Simulation summary

Q: What does OFR2 give for the (100) face of Ag₂H₂F₅ (space group Immm, no. 71) (7.1 Å thick layer)?
A: The calculated min. direct gap is 0.547 eV.

Task: estimate the HSE06 result for RbSrCl3 (space group Pnma).
Answer: calculated min. direct gap 6.631 eV

Q: What does HSE06 give for RbScGeBr₆ (space group P312, no. 149)?
A: The calculated min. direct gap is 3.879 eV.

Task: estimate the HISS result for HgZn₂S₃ (space group P2₁, no. 4).
Answer: calculated min. direct gap 2.295 eV

Task: estimate the HISS result for the (001) surface of Ca2BiF (space group P21/c) (6.9 Å film).
Answer: calculated min. direct gap 1.671 eV

Task: estimate the LAK result for Na₂TiO₃ (space group C2/c, no. 15).
Answer: calculated min. direct gap 4.438 eV

Task: estimate the r2SCAN result for the (010) face of Sn₂Ge₃Te₅ (space group Cm, no. 8) (6.4 Å thick layer).
Answer: calculated min. direct gap 0.510 eV

Q: What does BEEF-vdW give for the (100) face of RaPo₃ (space group P4/mbm, no. 127) (16.5 Å thick layer)?
A: The calculated min. direct gap is 0.809 eV.

Q: What does HISS give for the (112̄0) face of Cd₃Hg₂S₂Te₃ (space group R3m, no. 160) (6.6 Å thick layer)?
A: The calculated min. direct gap is 2.136 eV.

Q: What does HISS give for the (001) face of HgP₂ (space group P4₃2₁2, no. 96) (4.9 Å thick layer)?
A: The calculated min. direct gap is 2.372 eV.

Q: What does r2SCAN+rVV10 give for the (010) face of RbTlAu₂I₄ (space group I222, no. 23) (12.8 Å thick layer)?
A: The calculated min. direct gap is 2.884 eV.

Q: What does LDA give for the (100) surface of Li2BaSiTe4 (space group I-42m) (7.5 Å film)?
A: The calculated min. direct gap is 1.655 eV.

Task: estimate the r2SCAN+rVV10 result for the (110) surface of BeTlCl3 (space group C2/m) (13.6 Å film).
Answer: calculated min. direct gap 4.586 eV

Task: estimate the HISS result for the (311) surface of Li2O (space group Fm-3m) (18.0 Å film).
Answer: calculated min. direct gap 4.829 eV

Q: What does HISS+SOC give for a 2D sheet of HfZr₂S₃Se₃ (space group R3, no. 146) (number of layers: 1)?
A: The calculated min. direct gap is 2.444 eV and the hole effective mass mh* harmonically averaged over directions is 0.224 mₑ.

Q: What does GW (G₀W₀@r2SCAN) give for Sc2O2ClBr (space group Pmm2)?
A: The calculated min. direct gap is 6.554 eV.

Task: estimate the HSE12 result for the (11-20) surface of In5N4P (space group R3m) (5.4 Å film).
Answer: calculated min. direct gap 1.577 eV

Task: estimate the PBEsol result for the (100) face of MgCd₄Se₅ (space group I4̄, no. 82) (14.4 Å thick layer).
Answer: calculated min. direct gap 0.759 eV

Task: estimate the HISS result for the (001) surface of Zn2WO4 (space group C2/c) (6.5 Å film) (remark: doubtful: the cells may differ in a second way, such as a distortion that only some of them made, so their differences needn't come from the stated change).
Answer: calculated min. direct gap 2.765 eV

Q: What does HSE06 give for a (110)-oriented slab of Pb₃SnSe₄ (approx. thickness: 12 Å, orientation: {100} (parent cubic basis), substitution: Ge for outermost Sn)?
A: The calculated min. direct gap is 1.320 eV.

Task: estimate the vdW-DF-cx result for Rb₂NaIrBr₆ (space group P3̄m1, no. 164).
Answer: calculated min. direct gap 1.797 eV

Task: estimate the HISS result for the (110) face of Cu₂GeS₃ (space group Cmc2₁, no. 36) (11.1 Å thick layer).
Answer: calculated min. direct gap 2.514 eV
In the lab, bulk Cu2GeS3 (Cc) shows a band gap of 1.65 eV (powder, 295 K, quantum-efficiency edge).

Task: estimate the r2SCAN result for the (001) face of Rb₂MgCl₂Br₂ (space group I4/mmm, no. 139) (8.4 Å thick layer).
Answer: calculated min. direct gap 5.362 eV

Q: What does HSE06 give for RbLiGeF₆ (space group P312, no. 149)?
A: The calculated min. direct gap is 8.717 eV.